Calculated properties

With PBE, we obtain for LaSbAl2O6 (space group R32) a harmonic mean of the directional hole effective masses of 1.061 m0.
Calculations on In2GaAs2Sb (space group P-3m1) (-2.4% biaxial strain in the (0001) plane, other dimensions held) with r2SCAN yield a density of states N(E) averaged over approximately E_F ± 0.2 eV of 0.407 states/eV per atom and a ⟨σ_∥⟩ (tension positive) of -4.086 GPa.
Calculations on cubic SiC7 (space group P-43m) with PBE yield a volume of 6.9 Å³/atom.
Calculations on Ag3In3AuSb (space group Pmm2) with PBE+SOC (remark: doubtful: the k-mesh, or the interpolation on it, may be too coarse) yield a density of states N(E) averaged over approximately E_F ± 0.2 eV of 0.330 states/eV per atom.
With r2SCAN, we obtain for RuBiO3 (space group Pm-3m) a net magnetic moment μ of 0.22 μB per atom.
Calculations on a 2D sheet of GST-124 (GeSb2Te4) with PBE yield an ionisation energy of 4.94 eV.
With PBEsol, we obtain for ScInSi2O7 (space group C2) (+1% biaxial strain in the (010) plane) a cell parameter a of 6.636 angstrom, a b-axis length of 8.488 angstrom, a lattice parameter c of 4.764 angstrom, a ρ of 4.160 g/cm3, a mean nearest-neighbour distance of 1.723 angstrom and a minimum distance from Si to its nearest neighbors of 1.627 angstrom.
With r2SCAN, we obtain for tetragonal Li3AuI4 (space group I4/mmm) (remark: doubtful: it includes the strain energy of another functional's geometry) a ΔH_f of -1.09 eV per atom.
Calculations on tetragonal TaNbCN (space group P4/mmm) with r2SCAN yield a ΔH_f of -0.89 eV per atom.
Calculations on a 2D sheet of BiTaSe4 with PBEsol yield an E_vac − E_F of 5.64 eV.
Calculations on rhombohedral InAlAsBi (space group R3m) with PBE yield a ρ of 5.643 g/cm3, a mean nearest-neighbour distance of 2.608 angstrom, a cell parameter a of 4.467 angstrom, a lattice parameter c of 21.75 angstrom and a mean bond length between the Bi site and its 4 nearest neighbours of 2.801 angstrom.
Calculations on rhombohedral PbSc2TiO6 (space group R32) (at 3 GPa) with r2SCAN yield a cell parameter a of 5.556 angstrom, a lattice parameter c of 14.04 angstrom, a ρ of 5.850 g/cm3, a mean nearest-neighbour distance of 1.969 angstrom, a minimum distance from O to its nearest neighbors of 1.830 angstrom and a first-shell O bond distance (max.) of 2.001 angstrom.
Calculations on orthorhombic Pb3CdSeTe3 (space group Pmmm) (uniaxial ε_[010] = -3.6%, ε_⊥ = 0) with PBE (remark: doubtful) yield a strain energy per atom of 16.12 meV/atom.
With PBEsol, we obtain for Ni4GeSi3 (space group Pm) (+2% uniaxial strain along [010]) a first-shell Ge bond distance (max.) of 2.747 angstrom and an average lateral strain of -0.810 %.
As measured, unstrained InN (P63mc) has a density of 6.88 g/cm³. With PBEsol, we obtain for rock-salt InN (space group Fm-3m) (-2.25% biaxial strain in the (001) plane) a ρ of 8.776 g/cm3, a mean nearest-neighbour distance of 2.268 angstrom, a minimum distance from N to its nearest neighbors of 2.268 angstrom, a first-shell N bond distance (max.) of 2.369 angstrom and a perpendicular strain ε_⊥ along the (001) normal of 2.084 %.
With PET-OMat-S (machine-learned potential), we obtain for Mg2CdSn2S5 (space group I4/mmm) (remark: without LO-TO splitting) a top zone-centre optical mode of 299 cm^-1.
With r²SCAN+rVV10, we obtain for hexagonal WMoS2Te2 (space group P-6m2) (+1.6% (0001) biaxial strain, out-of-plane dimension fixed) (remark: without LO-TO splitting) a top zone-centre optical mode of 425 cm^-1.
With PBE+D3(BJ), we obtain for trigonal WMoS3Se (space group P3m1) (-1% biaxial strain parallel to (0001)) a static dielectric constant κ of 12.8.
With MACE-MPA-0 (machine-learned potential), we obtain for trigonal Au3Cu3Sn5In (space group P3m1) a min. optical phonon freq. at Γ (imag. as negative) of 28.70 cm^-1.
With revPBE, we obtain for trigonal In2GaP3 (space group P3m1) a theoretical direct gap E_g,dir of 0.518 eV.
With PBEsol, we obtain for hexagonal Ru5Co (space group P-6m2) (remark: doubtful) a net magnetic moment μ of 0.17 μB per atom.
Calculations on orthorhombic Cs3Cl2Br (space group Immm) (-3.6% axial strain in the [100] direction) with PBEsol (remark: doubtful) yield a harmonic mean of the directional hole effective masses of 1.571 m0.
When Si0.75Ge0.25 (diamond-type random alloy, Fd-3m) is measured, the highest zone-centre phonon is 502 cm⁻¹ (film, 300 K, Raman scattering). With PBE, we obtain for trigonal GeSi3 (space group P3m1) (+1.6% axial strain in the [0001] direction) (remark: without LO-TO splitting) a top zone-centre optical mode of 477 cm^-1.
With PBE, we obtain for rhombohedral Sc2ZnO4 (space group R3m) a conduction-band effective mass of 0.83 m0.
Calculations on hexagonal Ge3Sn3N8 (space group P-6) (at 10 GPa) with PBE yield a theoretical direct gap E_g,dir of 0.912 eV.
Calculations on trigonal InY3Al2N6 (space group P3m1) with PET-MAD-S 1.6 (machine-learned potential) (remark: without LO-TO splitting) yield a top zone-centre optical mode of 810 cm^-1.
With r2SCAN, we obtain for monoclinic PtNi7Ge7Si (space group Cm) (+0.8% biaxial strain parallel to (001)) a theoretical band gap of 0.00 eV.
With PBE, we obtain for CeO (space group Fm-3m) (-1% biaxial strain in the (111) plane) (remark: doubtful) a density of states N(E) averaged over approximately E_F ± 0.2 eV of 2.497 states/eV per atom.
Calculations on monoclinic GaVS2Se2 (space group P2/m) with r²SCAN+rVV10 yield a theoretical band gap of 0.00 eV.
In the lab, unstrained WS2 (2H, P63/mmc) shows a band gap of 1.35 eV. With LDA, we obtain for hexagonal tungsten(IV) sulfide (WS2) (space group P6_3/mmc) (-2% biaxial strain parallel to (0001)) a theoretical band gap of 0.84 eV.
Calculations on RuFeNiSi6 (space group Imm2) with MACE-MPA-0 (machine-learned potential) yield a G_VRH of 43.96 GPa and a polycrystalline Young's modulus (Hill) of 120.5 GPa.
Calculations on orthorhombic Zr3NbTi4Si8 (space group Pmm2) (-0.8% biaxial strain parallel to (001)) with MACE-MPA-0 (machine-learned potential) yield a volume of 16.0 Å³/atom.